Computed values

Q: What does PW91 give for dicobalt germanide (Co2Ge) (Pnma, no. 62)?
A: The total magnetic moment per atom is 0.45 μB per atom.

Q: What does DFT-r2SCAN give for AgCrSi2O6 (C2/c, no. 15)?
A: The total magnetic moment per atom is 0.30 μB per atom.

Q: What does DFT-PBEsol give for nickel (Ni) (FM spin arrangement)?
A: The total magnetic moment per atom is 0.67 μB per atom.
Experiment gives Ni (fcc, Fm-3m) a saturation moment per atom of 0.61 μB (0 K).

Task: estimate the PBE+U result for Ca2FeNbO6 (P21/m).
Answer: total magnetic moment per atom 0.00 μB per atom

Task: estimate the DFT-PBEsol result for Co6GeSi5 (Pmm2).
Answer: total magnetic moment per atom 0.19 μB per atom

Task: estimate the DFT-PBEsol result for L10 FePd (P4/mmm).
Answer: total magnetic moment per atom 1.65 μB per atom
In experiments on Fe0.5Pd0.5 (alloy, Fm-3m), the saturation moment per atom is 1.604 μB.

Task: estimate the DFT-PBE result for tetracobalt nitride (Co4N) (Pm-3m, no. 221).
Answer: total magnetic moment per atom 1.26 μB per atom

Q: What does vdW-DF-cx give for scandium vanadium fluoride (ScVF6) (P-31m, no. 162)?
A: The total magnetic moment per atom is 0.25 μB per atom.

Q: What does DFT-PBEsol give for RbTi2PCl6 (P4/mmm, no. 123) (fixed RbZr2PCl6 cell)?
A: The total magnetic moment per atom is 0.00 μB per atom.

Task: estimate the DFT-PBEsol result for intermetallic FeCoNi (I4mm, no. 107).
Answer: total magnetic moment per atom 1.60 μB per atom
Experiment gives Fe0.3333Co0.3333Ni0.3333 (alloy, Fm-3m) a saturation moment per atom of 1.7 μB (5 K, SQUID magnetometry).

Task: estimate the WC result for MnVAsPb (P3m1).
Answer: total magnetic moment per atom 0.75 μB per atom

Task: estimate the DFT-r2SCAN result for manganese cobalt oxide (Mn7Co5O16) (C2, no. 5).
Answer: total magnetic moment per atom 0.07 μB per atom

Q: What does DFT-PBEsol give for iron (Fe) (I4/mmm, no. 139) (uniaxial strain ∥ [100]: +0.8%)?
A: The total magnetic moment per atom is 0.00 μB per atom.
Experiment gives Fe (bct, I4/mmm) a saturation moment per atom of 2.2 μB (40 K, 0.8 nm film on MgO(001), Au capped, polarised neutron reflection).

Q: What does DFT (LDA) give for Cr2Zr2C3Si (P3m1, no. 156) (fixed Cr2Nb2C3Si cell)?
A: The total magnetic moment per atom is 0.03 μB per atom.

Q: What does DFT-PBEsol give for cobalt iron boride (CoFeB) (Ima2, no. 46) (+1.6% biaxial (001) strain at constant perpendicular cell length)?
A: The total magnetic moment per atom is 1.00 μB per atom.

Task: estimate the DFT-PBE result for Fe2Rh2Hg5 (Fmmm).
Answer: total magnetic moment per atom 0.69 μB per atom

Task: estimate the DFT-PBEsol result for Cu3Au-type PtNi3.
Answer: total magnetic moment per atom 0.58 μB per atom
In experiments on it, the saturation moment per atom is 0.415 μB (Cu3Au type, 0 K, ordered state).

Q: What does DFT-PBEsol give for MnTi2O4 (Fd-3m)?
A: The total magnetic moment per atom is 0.53 μB per atom.

Q: What does WC give for Fe3Al (Fm-3m) (at 5 GPa)?
A: The total magnetic moment per atom is 1.39 μB per atom.
Experimentally, Fe3Al (Fm-3m) at ambient pressure has a saturation moment per atom of 1.3 μB.

Q: What does DFT-PBEsol give for L10-ordered MnGa (alternating spin-up and spin-down (110) planes)?
A: The total magnetic moment per atom is 0.00 μB per atom.

Task: estimate the DFT-PBE result for TiVS4 (P-3m1).
Answer: total magnetic moment per atom 0.12 μB per atom

Q: What does DFT-PBEsol give for intermetallic ZrMoMn2Ru4 (R-3m, no. 166)?
A: The total magnetic moment per atom is 0.99 μB per atom.

Task: estimate the DFT-PBE result for intermetallic Be3MnAu3Ag (R3, no. 146).
Answer: total magnetic moment per atom 0.00 μB per atom